Pr2CBr in P63/mmc was studied in r²SCAN, where its bulk modulus equals 69 GPa. Bi4As3 in R-3m, No. 166 was studied in r2SCAN+rVV10, where its bulk modulus equals 50 GPa. In4As3Te in I-42m, No. 121 was studied in r2SCAN+rVV10, where its bulk modulus equals 46 GPa. Within r²SCAN, ordered Ta0.5Nb0.5Ru in P4/mmm, No. 123 is found to have a bulk modulus of 249 GPa. BiTiS3 in Pnma, No. 62 was studied in r2SCAN+rVV10, where its bulk modulus equals 45 GPa. Measurements on ZrCo (Pm-3m) find a bulk modulus of 140 GPa (polycrystal, 296 K, ultrasonic). Within r²SCAN, ZrCo in Pnma is found to have a bulk modulus of 122 GPa. YFeRuP2 in I-4m2 was studied in r²SCAN, where its bulk modulus equals 161 GPa. Within r2SCAN+rVV10, Tl2Nb3Br9 in C2/m is found to have a bulk modulus of 21 GPa. Within r2SCAN+rVV10, CsICl6 in C2/c is found to have a bulk modulus of 14 GPa. CaHfZrIr2 in I-4m2 was studied in r²SCAN, where its bulk modulus equals 128 GPa. Within r²SCAN, ZrFeCoP2 in I-4m2, No. 119 is found to have a bulk modulus of 192 GPa. LaCoIrO6 in P312, No. 149 was studied in r2SCAN+U, where its bulk modulus equals 146 GPa. Within r²SCAN, NiPt3 in C2/m is found to have a bulk modulus of 244 GPa. Within r²SCAN, La2PdPt3Ge4 in P-4m2 is found to have a bulk modulus of 133 GPa. Mn4As6S3 in R3m, No. 160 was studied in r²SCAN, where its bulk modulus equals 50 GPa. CsAuCl3 in Pm-3m, No. 221 was studied in r2SCAN+rVV10, where its bulk modulus equals 46 GPa. Within r²SCAN, Y2MgAu in P4/mmm, No. 123 is found to have a bulk modulus of 60 GPa. Ag2CdGeTe4 in I-4, No. 82 was studied in r2SCAN+rVV10, where its bulk modulus equals 46 GPa. Within r²SCAN, AgAu4Zn2Al in R-3m, No. 166 is found to have a bulk modulus of 127 GPa. Within r²SCAN, SrZn2GaSi in Imm2 is found to have a bulk modulus of 64 GPa. Cs2KSmCl6 in Fm-3m, No. 225 was studied in r2SCAN+rVV10, where its bulk modulus equals 20 GPa. BaCuMgSe3 in Cmcm was studied in r²SCAN, where its bulk modulus equals 46 GPa. Mg2AuSn in P4/mmm, No. 123 was studied in r²SCAN, where its bulk modulus equals 61 GPa. Within r²SCAN, Na2Cu2TeO6 in C2/m is found to have a bulk modulus of 78 GPa. NdCrOSe2 in C2/m was studied in r²SCAN, where its bulk modulus equals 100 GPa. Within r²SCAN, MnFe in Imma, No. 74 is found to have a bulk modulus of 115 GPa. Within r²SCAN, ZrNiIrIn in F-43m, No. 216 is found to have a bulk modulus of 179 GPa. Within r2SCAN+rVV10, Ni2PdTe6 in P-31m, No. 162 is found to have a bulk modulus of 58 GPa. Within r2SCAN+U, BaCo(PO4)2 in R-3, No. 148 is found to have a bulk modulus of 70 GPa. Within r²SCAN, Cu4Au3Al in Immm is found to have a bulk modulus of 156 GPa. Within r²SCAN, ZrZnIn2 in P4/mmm is found to have a bulk modulus of 94 GPa. Within r2SCAN+U, Ba2LaCr2TaO8 in P4/mmm, No. 123 is found to have a bulk modulus of 138 GPa.